compound; symmetry; case; theory; remark; result; experiment
SrGeBr6; Fm-3m; -; HSE06; -; computed VBM–CBM gap 1.35 eV; -
Li2KSb; Fm-3m; -; PBEsol; -; heat of formation -0.52 eV per atom; -
Al2Ga4N4SbP; Cm; -1.5% biaxial strain in the (100) plane; PBEsol; -; volume 14.2 Å^3/atom; -
In2Ag3I5; C2/m; -; HSE06; -; "ρ 5.764 g/cm³; average nearest-neighbor distance ⟨dNN⟩ 3.009 Å; unit-cell edge length a 15.00 Å; cell parameter along the b axis 4.455 Å; length of lattice vector c 12.09 Å; β (conventional cell) 122.1 °"; -
RbCd2BO3BrCl; R3; -; r²SCAN+D3(BJ); -; heat of formation -1.85 eV per atom; -
In2PSb; R3m; at 1.5 GPa; r²SCAN; -; "unit-cell edge length a 4.362 Å; length of lattice vector c 21.50 Å; ρ 5.377 g/cm³; average nearest-neighbor distance ⟨dNN⟩ 2.611 Å; shortest bond length from Sb to its first coordination sphere 2.743 Å; maximum distance from Sb to its first-shell neighbors 2.805 Å"; -
GaW2C; P63/mmc; at 3 GPa; PBEsol; without LO-TO splitting; highest optical phonon frequency at Γ 660 1/cm; -
AlNiF6; C2/m; on the lattice of PtAlF6; rVV10; -; magnetic moment 0.12 μB per atom; -
rutile tin dioxide; -; +3.6% uniaxial strain along [001], other dimensions held; GW (G0W0@r²SCAN); -; computed VBM–CBM gap 2.29 eV; SnO2 (P42/mnm): band gap 3.5 eV (n-type electrode)
BaLaAgS3; Cmcm; +1.5% uniaxial strain along [001]; PBEsol; -; minimum optical phonon frequency ω_min at the Γ point (imaginary modes negative) 48.92 1/cm; -
Zn3CdMgS5; R3m; -1% biaxial strain in the (0001) plane; HSE06; -; computed VBM–CBM gap 2.89 eV; -
CaSrBr2; R-3m; -; PBEsol; -; volume 37.9 Å^3/atom; -
PbMoF6; R-3; -; BEEF-vdW; -; magnetic moment 0.25 μB per atom; -
B2 GaCo; -; -; MS-PBEl; -; "N(E) within ~0.2 eV of EF 0.623 states/eV per atom; average Fermi velocity 2.419 10⁵ m/s"; -
AgAl3Ba2; R-3m; -; SevenNet-l3i5 (machine-learned potential); without LO-TO splitting; highest optical phonon frequency at Γ 188 1/cm; -
ZnAg2SiTe4; I-4; -; PBEsol; doubtful; "relative permittivity εr (electronic contribution, averaged over directions) 11.64; isotropically averaged refractive index n(λ → ∞) 3.412"; -
AlV; Cmmm; -; SCAN+rVV10; -; N(E) within ~0.4 eV of EF 0.642 states/eV per atom; -
Ni2PtSe6; R-3; -; OFR2; doubtful: it includes the strain energy of another functional's geometry; formation energy referenced to the P-3m1 phases of NiSe2 and PtSe2 8.796 meV per atom; -
Ti2MoPd; P4/mmm; -; AM05; -; "N(E) within ~0.2 eV of EF 0.700 states/eV per atom; average Fermi velocity 3.277 10⁵ m/s"; -
H5NI2; Imm2; -; vdW-DF3-opt1; -; heat of formation -0.47 eV per atom; -
ScAgPb; F-43m; -; rSCAN; -; N(E) within ~0.2 eV of EF 0.140 states/eV per atom; -
LuLaCs2S4; P-3m1; -; r²SCAN; without LO-TO splitting; highest optical phonon frequency at Γ 280 1/cm; -
1T-platinum ditelluride; -; +1% uniaxial strain along [11-20], other dimensions held; HSE06; -; computed VBM–CBM gap 0.00 eV; PtTe2 (1T monolayer, P-3m1): band gap 0.51 eV (monolayer, film, scanning tunneling spectroscopy)
ZnSrBa2S4; P2/m; -; HSE06; doubtful; orientationally averaged effective hole mass (harmonic average) 0.877 m₀; -